{"compound": "In2AlAs3", "space_group": "Pm", "method": "r2SCAN meta-GGA", "hole mass (harmonic mean over directions) [m_e]": 0.126}
{"compound": "ordered In0.2Ga0.8P0.6As0.4", "space_group": "R3m", "system": "(11-20) facet, 4.0 Å slab", "method": "DFT (PBEsol)", "calculated band gap [eV]": 1.65}
{"compound": "orthorhombic MoGe2", "system": "(100) facet, 9.5 Å slab", "method": "DFT (PBEsol)", "mean distance to the nearest neighbour [Å]": 2.570, "distance between the film's outermost nuclei [Å]": 8.447, "shortest distance between two atoms [Å]": 2.537}
{"compound": "LiPS3", "space_group": "C2/m", "method": "DFT (PBE)", "volume [Å³ per atom]": 22.0, "observed": "volume = 20.67 Å³/atom (diffraction)"}
{"compound": "AuAg9InSn", "space_group": "Pm", "system": "Mg-on-Ag substitution (Mg_Ag) (next to 8 Ag, 2 Au and 2 Sn), 1 of 18 replaced", "method": "DFT (PBEsol)", "lattice constant a [Å]": 5.814, "lattice constant b [Å]": 4.149, "lattice constant c [Å]": 9.176, "mean distance from the doped site to its 12 nearest neighbours [Å]": 2.920, "change in volume per atom [%]": 0.370}
{"compound": "GeSSe", "space_group": "P3m1", "system": "atomically thin sheet, 4 layers thick", "method": "HSE06 hybrid DFT", "remark": "doubtful: the step to a band edge, which was taken from another method's bands, may not hold here", "ionization potential [eV]": 6.44}
{"compound": "InGa2P2Sb", "space_group": "P3m1", "system": "(11-20) facet, 8.1 Å slab", "method": "PET-OMAD-S (machine-learned potential)", "surface energy [J/m²]": 0.45}
{"compound": "BiSbS3", "space_group": "Cm", "method": "PBE+D3(BJ)", "mean electron mass [electron masses]": 0.23}
{"compound": "ordered In0.4Al0.6N", "space_group": "R-3m", "system": "Ti-on-In substitution (Ti_In), 1 of 8 replaced", "method": "LAK", "net spin moment of the cell [μB]": 1.001, "largest spin moment on one atom [μB]": 0.891}
{"compound": "ordered In0.875Ga0.125N", "space_group": "P3m1", "system": "neutral In monovacancy (V_In) (site 5 of 7), 48-atom host supercell, chemical potentials taken from the elemental phases", "method": "DFT (PBEsol)", "defect formation energy [eV]": 6.58}
{"compound": "HfMoO5", "space_group": "Cm", "system": "(010) facet, 5.7 Å slab", "method": "r2SCAN meta-GGA", "electron affinity [eV]": 4.55}
{"compound": "ordered Mg0.625Hg0.375", "space_group": "P63/mcm", "system": "neutral Hg-on-Mg antisite (Hg_Mg) (5-fold site), 32-atom supercell, Mg-rich conditions", "method": "PBE+D3(BJ)", "remark": "doubtful: it includes the strain energy of another functional's geometry", "defect formation energy [eV]": 0.86}
{"compound": "Fe2Co2PtNi", "space_group": "P4/mmm", "method": "EAM (force field)", "elastic constant C44 [GPa]": 120.2}
{"compound": "ordered Zr0.5Ti0.5S2", "space_group": "P21/m", "system": "(010) facet, 5.5 Å slab", "method": "DFT (PBEsol)", "surface energy [J/m²]": 0.87}
{"compound": "LiZn", "space_group": "Pm-3m", "system": "(110) facet, 10.7 Å slab", "method": "SevenNet-l3i5 (machine-learned potential)", "surface energy [J/m²]": 0.43}
{"compound": "MnSTe", "space_group": "Pca21", "system": "(100) facet, 5.9 Å slab", "method": "DFT (PBEsol)", "mean distance to the nearest neighbour [Å]": 2.356, "distance between the film's outermost nuclei [Å]": 5.072, "shortest distance between two atoms [Å]": 2.241}
{"compound": "zinc-blende GaN", "system": "(110) facet, 9.5 Å slab", "method": "DFT (PBEsol)", "electron affinity [eV]": 4.24, "observed": "GaN (P63mc): electron affinity = 4.1 eV (n-type)"}
{"compound": "orthorhombic BaPbO3", "method": "DFT (PBE)", "energy of formation [eV per atom]": -1.72}
{"compound": "SnSi3S8", "space_group": "C2", "method": "revPBE", "energy of formation [eV per atom]": -0.52}
{"compound": "Zn2Cd2SSeTe2", "space_group": "Pmm2", "method": "MACE-MPA-0 (machine-learned potential)", "transverse speed of sound in a polycrystal [km/s]": 1.815, "elastic Debye temperature [K]": 197.6}
{"compound": "B2 ZrRu", "space_group": "Pm-3m", "system": "neutral Ru-on-Zr antisite, 32-atom cell, Zr-rich", "method": "MACE-MPA-0 (machine-learned potential)", "defect formation energy [eV]": 4.16}
{"compound": "CoNiAl2", "space_group": "P4/mmm", "system": "(110) facet, 6.1 Å slab", "method": "DFT (PBE)", "density of states within about 0.2 eV of the Fermi level [states/eV per atom]": 0.569, "spin polarisation near the Fermi level [%]": 4.10, "largest spin moment on one atom [μB]": 0.320}
{"compound": "ordered MoSe0.5Te1.5", "space_group": "Pmn21", "system": "atomically thin sheet, layer count 1", "method": "HSE06 hybrid DFT", "calculated band gap [eV]": 1.64}
{"compound": "α-Al", "method": "DFT (PBEsol)", "density of states within about 0.4 eV of the Fermi level [states/eV per atom]": 0.408, "shear modulus (Hill average) [GPa]": 29.74, "Young's modulus (Hill average) [GPa]": 79.54, "elastic constant C11 [GPa]": 112.9, "elastic constant C12 [GPa]": 65.89, "elastic constant C44 [GPa]": 34.82, "observed": "shear modulus = 26 GPa (typical value), Young's modulus = 70 GPa (thin rod), C11 = 108.2 GPa (fcc), C12 = 63 GPa (fcc), C44 = 28.3 GPa (at room temperature, on a single crystal)"}